Simulation summary

1. Cs2Sb (cesium antimonide) (space group Pnma), geometry from r2SCAN plus rVV10 nonlocal correlation: HISS calculated smallest direct band-gap energy Eg,dir 1.10 eV
2. spinel CdCr2O4 (space group Fd-3m): r²SCANh calculated smallest direct band-gap energy Eg,dir 3.67 eV
3. SrIn2O4 (strontium indium oxide) (space group Pnma), with r2SCAN cell and atomic positions: HSE06 with spin-orbit coupling calculated smallest direct band-gap energy Eg,dir 3.52 eV; vs measured: band gap = 3.6 eV (tunnel structure)
4. As2Na2OTi2 (space group I4/mmm): HSE06+D3 calculated smallest direct band-gap energy Eg,dir 0.59 eV
5. Na3AlF6 (sodium aluminum fluoride) (space group P21/c): vdW-DF3-opt2 calculated smallest direct band-gap energy Eg,dir 6.92 eV
6. Pb4V2O4(Se2O5)(SeO3)4 (space group Fdd2), on the r2SCAN structure: B3LYP calculated smallest direct band-gap energy Eg,dir 3.94 eV
7. La3LuSe6 (lanthanum lutetium selenide) (space group Pnnm), geometry from r2SCAN plus rVV10 nonlocal correlation: B3LYP calculated smallest direct band-gap energy Eg,dir 1.54 eV; vs measured: band gap = 1.26 eV (powder, diffuse reflectance)
8. orthorhombic CoHoO3, at the r2SCAN+U geometry: mBJ (remark: 4f levels left out) calculated smallest direct band-gap energy Eg,dir 3.00 eV
9. CsCdInTe3 (cesium cadmium indium telluride) (space group C2/c), geometry from r2SCAN plus rVV10 nonlocal correlation: LAK calculated smallest direct band-gap energy Eg,dir 1.93 eV; vs measured: band gap = 1.78 eV (monoclinic)
10. CsDyCdSe3 (space group Cmcm): HSEsol (remark: 4f levels left out) calculated smallest direct band-gap energy Eg,dir 3.04 eV; vs measured: band gap = 2.57 eV (single crystal, (010) face)
11. seligmannite (AsCuPbS3), with r2SCAN cell and atomic positions: HSE06 with spin-orbit coupling calculated smallest direct band-gap energy Eg,dir 1.28 eV; vs measured: band gap = 1.33 eV (295 K)
12. K2Te (space group Fm-3m): revPBE calculated smallest direct band-gap energy Eg,dir 2.26 eV
13. elpasolite AgCl6Cs2Sb, geometry from r2SCAN plus rVV10 nonlocal correlation: G₀W₀@HSE06 calculated smallest direct band-gap energy Eg,dir 4.15 eV
14. gamma-Ag2WO4 (space group Fd-3m): PBE+D3 (remark: D3 may have made this false) calculated smallest direct band-gap energy Eg,dir 1.63 eV; vs measured: band gap = 3.21 eV (powder, diffuse reflectance)
15. CdP2Si chalcopyrite, with r2SCAN cell and atomic positions: DD-RSH-CAM with spin-orbit coupling calculated smallest direct band-gap energy Eg,dir 2.04 eV; vs measured: smallest direct gap = 2.75 eV (chalcopyrite, 300 K, A, B, C transitions unresolved, electroreflectance)
16. 2H-S2Sn: PBE0 calculated smallest direct band-gap energy Eg,dir 3.50 eV; vs measured: smallest direct gap = 2.88 eV (optical measurement)